Computed values

compound  symmetry  system  method  remark  result  experiment
SnScSbS4  I-4m2  -  PET-MAD-S 1.6 (machine-learned potential)  -  cell volume per atom 23 A^3/atom  -
rhombohedral MgFeO₂  R3̄m  -  PBEsol  -  cell volume per atom 9 A^3/atom  -
orthorhombic Ag₃Cu₃SnSb  Pmm2  (001)-plane biaxial strain: -1%  PBEsol  -  N(E) within ~0.2 eV of E_F 0.213 states/eV per atom; elastic strain energy 1.516 meV per atom; average of the two in-plane principal stresses (tension taken as positive) -1.493 GPa  -
2H-CuGaO2  P63/mmc  -  PET-OMat-S (machine-learned potential)  without LO-TO splitting  highest optical phonon frequency at Γ 716 1/cm  CuGaO2 (rhombohedral delafossite, R-3m): highest zone-centre phonon = 729 cm⁻¹ (Raman spectroscopy)
Ni  I4/mmm  -  PBEsol  -  cell volume per atom 11 A^3/atom  Ni (Fm-3m): volume = 10.94 Å³/atom (diffraction)
tetragonal TlAlH₄  I4/mcm  -  PBE  -  cell volume per atom 12 A^3/atom  -
monoclinic LiLa₂RuO₆  P2₁/c  (010)-plane biaxial strain: -2.25%  PBE  -  magnetization M 0.3 Bohr magnetons per atom  -
tetragonal Fe₂Co₂PtNi  P4mm  (001)-plane biaxial strain: -2.4%  MACE-MPA-0 (machine-learned potential)  -  cell volume per atom 12 A^3/atom  -
trigonal InGaAs₂  P3m1  -  r²SCAN  -  heat of formation -0.4 eV atom⁻¹  -
monoclinic TaNbMo₃  Cm  -1% uniaxial strain parallel to [010]  PBEsol  -  N(E) within ~0.2 eV of E_F 0.526 states/eV per atom; elastic strain energy 1.848 meV per atom; uniaxial normal stress (compression negative) -3.487 GPa  -
CaZnO2  P3m1  -4.5% biaxial strain in the (11-20) plane  rigid-ion Morse (force field)  -  cell volume per atom 15 A^3/atom  -
trigonal Ni₆AuCu₂Sn₃  P3̄m1  -  PBE  -  N(E) within ~0.4 eV of E_F 0.536 states/eV per atom  -
α-quartz silicon(IV) oxide  -  +1% uniaxial strain parallel to [11̄00]  CHGNet 0.3.0+D3(BJ) (machine-learned potential)  -  cell volume per atom 13 A^3/atom  unstrained SiO2 (P3221): volume = 13.03 Å³/atom (diffraction)
In3PSb2  Imm2  -1.5% uniaxial strain along [100]  revPBE  -  elastic strain energy 1.665 meV per atom; uniaxial normal stress (compression negative) -0.923 GPa  -
hexagonal SbNbBi₂I₂  P6̄m2  -  PW91  -  N(E) within ~0.2 eV of E_F 0.721 states/eV per atom  -
InTe  Fm-3m  -  LDA  -  cell volume per atom 28 A^3/atom  volume = 29.22 Å³/atom (diffraction)
hexagonal Nb₂TiC  P6₃/mmc  -  r2SCAN+rVV10  doubtful: it includes the strain energy of another functional's geometry  heat of formation -0.4 eV atom⁻¹  -
trigonal Ga₂AlN₃  P3m1  pressurized to 6 GPa  GLLB-SC  -  electron band mass 0.26 mₑ  -
Cs2MoNaF6  Fm-3m  -  MACE-MPA-0 (machine-learned potential)  -  cell volume per atom 19 A^3/atom  -
rhombohedral Y₃Pd₄  R3̄  pressurized to 1 GPa  r²SCAN  -  N(E) within ~0.4 eV of E_F 0.481 states/eV per atom  -
trigonal La₂Au₂GeSn  P3m1  -  PET-MAD-S 1.6 (machine-learned potential)  -  G_VRH 30.71 GPa; VRH-averaged elastic modulus E 79.94 GPa; elastic modulus C11 124.3 GPa; elastic modulus C12 59.53 GPa; elastic modulus C13 48.16 GPa; elastic modulus C33 72.53 GPa  -
Sn3HfO8  Cmmm  on the lattice of Sn3GeO8  SevenNet-0 (machine-learned potential)  without LO-TO splitting  highest optical phonon frequency at Γ 794 1/cm  -
tetragonal TiTaO₄  P4̄m2  -  PBE  -  lattice parameter a 3.492 Å; cell length c 5.179 Å; ρ 7.697 g/cc; mean nearest-neighbor separation 1.982 Å  -
CoAg3  P-6m2  +2% biaxial strain in the (0001) plane, other dimensions held  EAM (force field)  -  elastic strain energy 10.36 meV per atom; average of the two in-plane principal stresses (tension taken as positive) 5.007 GPa  -
hexagonal tantalum(IV) carbide (TaC)  P6₃/mmc  -  r²SCAN  -  N(E) within ~0.2 eV of E_F 0.422 states/eV per atom  -
cubic Cs₂CuF₆  Fm3̄m  -4.5% equibiaxial strain in (001), other strain components zero  PBEsol  -  mean nearest-neighbor separation 2.095 Å  -
Pb3Si3N8  C2  on the lattice of Ge3Si3N8  PBEsol  -  theoretical VBM–CBM gap 1.1 eV  -
Al4PAs3  Cm  -0.75% biaxial strain in the (001) plane  GLLB-SC  -  electron band mass 0.35 mₑ  -
FeB4  Pnnm  +3% biaxial strain in the (010) plane, other dimensions held  PBE  -  N(E) within ~0.2 eV of E_F 0.323 states/eV per atom  -
rhombohedral Al₃In₂N₅  R3̄m  -  PBEsol  -  ρ 6.325 g/cc; mean nearest-neighbor separation 2.129 Å; lattice parameter a 3.031 Å; cell length c 37.66 Å; ⟨d⟩ from the Al site to its 6 NNs 2.088 Å  -
orthorhombic dicesium trisulfide (Cs₂S₃)  Cmc2₁  -  PBEsol  -  lattice parameter a 7.571 Å; b 10.99 Å; cell length c 7.953 Å; ρ 3.633 g/cc; mean nearest-neighbor separation 2.608 Å  a = 7.712, b = 10.939, c = 8.111 Å (diffraction, on the paper's own axes), density = 3.47 g/cm³
MgCd2ZnS4  Cm  -  PBEsol  -  cell volume per atom 23 A^3/atom  -